Simulation summary

Compound  Space group  Case  Method  Remark  Volume [Å³ per atom]  experiment
TeAsBr  P3m1  -  PET-OMat-S+D3(BJ) (machine-learned potential)  -  28.4  -
O1-nickel dioxide  -  -0.8% uniaxial strain parallel to [1-100]  PET-OMAD-S+D3(BJ) (machine-learned potential)  -  9.7  -
CrTa4ZrB6  P2/m  -  OFR2  -  11.8  -
Au2GaSn2  Cmc21  +2.4% uniaxial strain parallel to [010]  HSE06 hybrid DFT  -  24.4  -
W5Mn3  I4/mmm  -  MACE-MPA-0 (machine-learned potential)  -  14.2  -
Rb2MoOCl5  I4mm  +2% biaxial strain in the (110) plane  GGA-PBEsol  -  27.1  -
V2MoSi2  P4/mbm  -  GGA-PBEsol  -  13.2  -
La2PdCuO6  R-3  (0001) in-plane biaxial strain of +1%  MACE-MPA-0 (machine-learned potential)  -  12.6  -
Ti3VB4  Cm  -0.75% uniaxial strain parallel to [100]  r2SCAN meta-GGA  -  10.1  -
AuRhO2  P63/mmc  -  GGA-PBEsol  -  12.7  -
Sr3ZnSb2O9  P-3m1  -  GGA-PBEsol  -  12.9  -
Hf2C  P-3m1  -  OFR2  -  16.2  -
Ru3Ge  P63/mmc  -  HSE06 hybrid DFT  -  13.5  -
CsCl-type RhIn  -  +0.5% uniaxial strain parallel to [111]  GGA-PBEsol  -  16.2  unstrained RhIn (Pm-3m): volume = 16.32 Å³/atom (diffraction)
C2Cl4N3P  Cmcm  at 6 GPa  HSE06+D3(BJ)  -  15.5  -
YCo2Si2  I4/mmm  under 10 GPa  r2SCAN meta-GGA  -  13.6  -
ZrTaSe2Te2  P-3m1  under 2 GPa  rVV10  -  25.6  -
Rh5Pt  P4/mmm  -  SevenNet-0 (machine-learned potential)  -  14.5  -
BaSrSn2Br12  R-3m  -  SevenNet-0 (machine-learned potential)  doubtful: it relaxed to a cell whose proportions differ from the given one's by over 8%  48.7  -
Fe3Si4  C2/m  alternating spin-up and spin-down (010) planes  GGA-PBEsol  -  12.4  -
Ga2Al2PAs3  P3m1  +1% uniaxial strain parallel to [0001]  HSE06 hybrid DFT  -  22.4  -
SrZn5Se6  C2/m  -  HSE06 hybrid DFT  -  21.7  -
In2GaBAs4  I-42m  -  PBEsol0  -  22.1  -
Ni5CuIn9  P31m  -  HSE06 hybrid DFT  -  17.8  -